tetragonal B4 Y1 (P4/mbm, No. 127) by BLYP -> volume 10.4 Å³ per atom; vs experiment: volume 10.16 Å³/atom (diffraction)